Simulation summary

At the optB88-vdW level, AlWNb2 in P4/mmm, tetragonal shows a calculated bandgap energy of 0.0 eV.
According to SCAN, Nb3Ta4 in P6/mmm, hexagonal (-1.2% (0001) biaxial strain) has a calculated bandgap energy of 0.0 eV.
At the HSE06 hybrid DFT level, Li6S2Se in I4/mmm, tetragonal (+0.75% (001) biaxial strain) shows a calculated bandgap energy of 4.1 eV.
According to r2SCAN meta-GGA, CaVNiAs2 in I-4m2 (on the lattice of SrVNiAs2) has a calculated bandgap energy of 0.0 eV.
According to HSE06 hybrid DFT, BaSF6 in C2, monoclinic has a calculated bandgap energy of 6.1 eV.
According to PBEsol+DMFT, InNiAs in P4/nmm, tetragonal has a calculated bandgap energy of 0.0 eV.
At the rVV10 level, Ga5InTe3Se3 in Cm, monoclinic (uniaxially strained by +2% along [010]) shows a calculated bandgap energy of 0.3 eV.
At the HSE06+D3 level, HHgCl3 in P-1, triclinic shows a calculated bandgap energy of 4.6 eV.
According to HSE06 hybrid DFT, WNi2 in Immm (-2% biaxial strain in the (001) plane) has a calculated bandgap energy of 0.0 eV.
At the DFT-LDA level, RbI in P63/mmc, hexagonal shows a calculated bandgap energy of 3.7 eV. Experimentally, RbI (Fm-3m) has a band gap of 5.8 eV.
At the HSE06 hybrid DFT level, Pd4W in I4/m, tetragonal (keeping the WNi4 lattice) shows a calculated bandgap energy of 0.0 eV.
According to OFR2, AuPtCa2N in P4/mmm, tetragonal (keeping the Ca2NiAuN lattice) has a calculated bandgap energy of 0.0 eV.
According to vdW-DF3-opt1, Rb2SrMgSb2 in P-4m2 has a calculated bandgap energy of 0.9 eV.
At the r2SCAN meta-GGA level, TaInO4 in Cmmm, orthorhombic shows a calculated bandgap energy of 3.0 eV.
At the DFT (PBEsol) level, AlGaZn2Sc in Imm2, orthorhombic (keeping the LaZn2GaAl lattice) shows a calculated bandgap energy of 0.0 eV.
At the GW (G0W0 from HSE06) level, AlK2H5 in P4/mmm, tetragonal shows a calculated bandgap energy of 5.1 eV.
At the HSE06 hybrid DFT level, GaNiFeMn in F-43m, cubic (10 GPa) shows a calculated bandgap energy of 0.0 eV.
According to PBEsol+DMFT, FeAg2SiS4 in Fmm2, orthorhombic has a calculated bandgap energy of 1.3 eV.
At the HSE06 hybrid DFT level, Cu2TiBr6 in R-3 shows a calculated bandgap energy of 1.6 eV.
According to WC, CuCaF6 in R-3, rhombohedral (-0.8% (0001) biaxial strain) has a calculated bandgap energy of 0.0 eV.
At the GW (G0W0 from r²SCAN) level, Cd2BeTe3 in P3m1, trigonal (-2.4% (0001) biaxial strain) shows a calculated bandgap energy of 1.9 eV.
At the GW (G0W0 from HSE06) level, SnInNaF6 in P312, trigonal shows a calculated bandgap energy of 6.6 eV.
At the HSE12s level, AlIn3NSb3 in Amm2, orthorhombic shows a calculated bandgap energy of 0.0 eV.
According to HISS, LiZn2GaPb in I-4m2 (on the lattice of LiZn2GaAl) has a calculated bandgap energy of 0.0 eV.
According to r2SCAN meta-GGA, Al2Cu2Te2SeS in P1, triclinic has a calculated bandgap energy of 1.7 eV.
At the PBEsol+D3(BJ) level, GaInSSe in P3m1, trigonal (-0.75% (0001) biaxial strain) shows a calculated bandgap energy of 0.6 eV.
According to vdW-DF3-opt1, Cu2RbCs3As2 in Pm, monoclinic has a calculated bandgap energy of 0.8 eV.
According to rVV10, ZrOHI in R-3m, rhombohedral (4 GPa) has a calculated bandgap energy of 2.0 eV.
According to BLYP, AlCuV2 in I4/mmm, tetragonal has a calculated bandgap energy of 0.0 eV.
According to HSE06 hybrid DFT, Zn4Hg2S3Se3 in P3m1, trigonal (uniaxially strained by -1% along [0001]) has a calculated bandgap energy of 1.5 eV.
At the TM level, Al3RhIr2Zr3 in P-62m, hexagonal shows a calculated bandgap energy of 0.0 eV.
According to HSE12s, RbGdO2 in R-3m, rhombohedral has a calculated bandgap energy of 2.1 eV.